Simulation summary

Within r2SCAN+U+rVV10, ilmenite-type sodium manganese trichloride is found to have a rigidity modulus of 14 GPa and an elastic modulus of 36 GPa.
LuCu6O8I (#225) was studied in r2SCAN+U, where its rigidity modulus equals 57 GPa and its elastic modulus equals 153 GPa.
Within r2SCAN+rVV10, Zn2SiTe4 (I-42m) is found to have a rigidity modulus of 20 GPa and an elastic modulus of 52 GPa.
Within DFT-r2SCAN, K2Mg5In3 (#139) is found to have a rigidity modulus of 13 GPa and an elastic modulus of 33 GPa.
Within DFT-r2SCAN, Ca2Ru5Ga9 (I4/mmm) is found to have a rigidity modulus of 76 GPa and an elastic modulus of 193 GPa.
Within DFT-r2SCAN, Mn5Fe3 (#65) is found to have a rigidity modulus of 66 GPa and an elastic modulus of 168 GPa.
Within DFT-r2SCAN, Cu6Sn5 (C2/c) is found to have a rigidity modulus of 42 GPa and an elastic modulus of 110 GPa. As measured, it has a shear modulus of 35.9 GPa (ultrasonic pulse-echo) and a Young's modulus of 112.3 GPa (nanoindentation).
Within DFT-r2SCAN, Th6PdC4 (#63) is found to have a rigidity modulus of 52 GPa and an elastic modulus of 134 GPa.
PbGeTe2 (#6) was studied in r2SCAN+rVV10, where its rigidity modulus equals 17 GPa and its elastic modulus equals 45 GPa.
TlPb (R-3m) was studied in DFT-r2SCAN, where its rigidity modulus equals 8 GPa and its elastic modulus equals 23 GPa.
Within DFT-r2SCAN, ordered Ba0.5Sr0.5PbO3 (#31) is found to have a rigidity modulus of 55 GPa and an elastic modulus of 144 GPa.
Within r2SCAN+rVV10, Nd3Mg4In4 (Immm) is found to have a rigidity modulus of 39 GPa and an elastic modulus of 95 GPa.
Within DFT-r2SCAN, Tm4BS3 (#65) is found to have a rigidity modulus of 70 GPa and an elastic modulus of 169 GPa.
Within DFT-r2SCAN, PbGe4O9 (C2) is found to have a rigidity modulus of 51 GPa and an elastic modulus of 133 GPa.
Bi3ScSe6 (#11) was studied in r2SCAN+rVV10, where its rigidity modulus equals 11 GPa and its elastic modulus equals 29 GPa.
Within DFT-r2SCAN, Ti5Al2C2N (R-3m) is found to have a rigidity modulus of 132 GPa and an elastic modulus of 313 GPa.
CaAg2Ge2 (I4/mmm) was studied in DFT-r2SCAN, where its rigidity modulus equals 33 GPa and its elastic modulus equals 86 GPa.
Within DFT-r2SCAN, Hf4NbN5 (#87) is found to have a rigidity modulus of 159.1 GPa and an elastic modulus of 403 GPa.
Within r2SCAN+rVV10, Y4Bi3Te (#139) is found to have a rigidity modulus of 38 GPa and an elastic modulus of 96 GPa.
Within DFT-r2SCAN, Hf3ZrO8 (P2) is found to have a rigidity modulus of 78 GPa and an elastic modulus of 205 GPa.
La3ZnSn2 (#62) was studied in r2SCAN+rVV10, where its rigidity modulus equals 31 GPa and its elastic modulus equals 77 GPa.
Within r2SCAN+rVV10, CdBe4Te5 (I-4m2) is found to have a rigidity modulus of 32 GPa and an elastic modulus of 81 GPa.
TiSnO4 (#113) was studied in DFT-r2SCAN, where its rigidity modulus equals 107 GPa and its elastic modulus equals 275 GPa.
Ba3OTe (#221) was studied in r2SCAN+rVV10, where its rigidity modulus equals 23 GPa and its elastic modulus equals 58 GPa.